Computed values

r²SCAN run on ordered RuGe0.5Si0.5 (space group P21, No. 4) finished: computed energy gap = 0.17 eV; vs observed: RuGe0.5Si0.5 (alloy, P213): band gap 0.2 eV (electrical transport)
r²SCAN run on Hf4Ti2TlPbB10 (space group P3m1, No. 156) finished: B0 = 149 GPa
r²SCAN run on CsHf4Zr2N7 (space group R-3m, No. 166) finished: computed energy gap = 0.00 eV
r²SCAN run on Nb4WSi3 (space group I4/mcm) finished: atomic volume = 15.6 A^3/atom
r²SCAN+rVV10 run on Ba2CaB2N4(10-14) surface (space group R-3m, No. 166) (remark: may be polar) finished: surface formation energy = 1.18 J/m^2
r²SCAN+rVV10 run on Pd(SeO3)2 (space group P21/c) finished: net spin moment = 0.00 μB/atom
G0W0@r²SCAN (with r²SCAN's spin-orbit coupling added) run on BiO2 (space group Pbcn) finished: computed direct QP gap (G₀W₀+SOC) = 2.55 eV, computed direct QP gap minus fundamental QP gap (G_0W_0, SOC included) = 0.06 eV
r²SCAN run on α-AgSO4 (space group C2/c, No. 15) finished: shear modulus μ = 21 GPa, elastic modulus = 52 GPa